Within rSCAN, strontiofluorite (SrF$_2$) (biaxial ε$_∥$ = +2%, (110) plane) is found to have an atomic volume of 16.4 Å^3/atom. Measurements on unstrained SrF2 (Fm-3m) find a volume of 15.54 Å³/atom (diffraction).
BaSrTi2O6 (space group P4/mmm) (+0.75% uniaxial strain along [001]) was studied in PET-OMat-S (machine-learned potential), where its atomic volume equals 12.7 Å^3/atom.
cubic Cs$_2$AgYCl$_6$ (space group Fm$\bar{3}$m) (+4.5% strain applied along the [001] axis) was studied in PBEsol, where its atomic volume equals 30.1 Å^3/atom.
Within PBE, L21 MnNi$_2$Sb is found to have an atomic volume of 13.9 Å^3/atom. As measured, it has a volume of 13.50 Å³/atom (diffraction).
Within LDA, trigonal VO$_2$ (space group P$\bar{3}$m1) is found to have an atomic volume of 10.2 Å^3/atom. In experiments on VO2 (P21/c), the volume is 9.79 Å³/atom (diffraction).
rhombohedral Sc$_2$Ga$_2$AlN$_5$ (space group R$\bar{3}$m) was studied in PBEsol, where its atomic volume equals 9.9 Å^3/atom.
NbSeTe (space group P3m1) was studied in PBE+D3(BJ), where its atomic volume equals 22.7 Å^3/atom.
L12 Pt$_3$Cd was studied in PBEsol, where its atomic volume equals 15.8 Å^3/atom.